Within DFT-PBEsol, Fe8VHf3 (space group No. 160) (remark: doubtful) is found to have a mean atomic volume of 13.1 Å³/atom.
Zn3FeHf4 (space group No. 123) (ferromagnetic) was studied in DFT-r2SCAN, where its ΔEf equals -0.22 eV/atom.
WRe2S2Se4 (space group P3m1) was studied in DFT (LDA), where its N(E) within ~0.2 eV of EF equals 0.627 states/eV per atom.
Al2Cu4Y (space group No. 139) ((001) biaxial strain, ε = -1.2%) was studied in DFT-PBEsol, where its calculated band gap equals 0.00 eV.
Zr2Pr2O5S2 (space group No. 139) was studied in DFT-PBEsol, where its ΔEf equals -3.13 eV/atom.
Within vdW-DF-C09, Fe5Si (space group No. 189) (in the Ni5Si lattice) is found to have a N(E) within ~0.2 eV of EF of 1.137 states/eV per atom, a spin polarization near EF of 18.42 % and a highest spin moment of any atom of 0.951 μB.
FePb2H6 (space group No. 225) was studied in DFT-PBEsol, where its extinction coefficient at 193 nm equals 2.756 and its linear birefringence (e-ray index minus o-ray index) equals 0.000.
epsilon-iron monosilicide (space group No. 198) was studied in DFT-r2SCAN, where its ρ_calc equals 6.532 g/cm3, its mean NN distance equals 2.254 Å, its lattice parameter a equals 4.403 Å and its average nearest-neighbor distance at the 13-coordinate Fe site equals 2.518 Å. As measured, it has a density of 6.09 g/cm³ (cubic) and a = 4.48 Å (fersilicite).
Within DFT-HSE06, cesium fluorosilicate (Cs2SiF6) (space group No. 225) ((111) biaxial strain, ε = -1%) is found to have a calculated band gap of 9.15 eV.
Ga2BaTe4 (space group No. 66) was studied in DFT-r2SCAN, where its ΔEf equals -0.95 eV/atom.
MgCoTi2 (space group No. 216) was studied in DFT-PBEsol, where its mean atomic volume equals 14.8 Å³/atom.
SnCuNi2 (space group No. 59) was studied in MS1, where its mean atomic volume equals 12.7 Å³/atom. When SnCuNi2 (Fm-3m) is measured, the volume is 13.05 Å³/atom (diffraction).
V2Hf2CN3 (space group No. 65) was studied in DFT-r2SCAN, where its N(E) within ~0.2 eV of EF equals 0.479 states/eV per atom.
V2Ru2CN3 (space group No. 65) was studied in DFT (LDA), where its calculated band gap equals 0.00 eV.
Within DFT-PBEsol, AuLaTe2 (space group No. 7) is found to have a mean atomic volume of 35.8 Å³/atom.
Within DFT-HSE06, CuZn2La2 (space group No. 12) is found to have a mean atomic volume of 23.9 Å³/atom.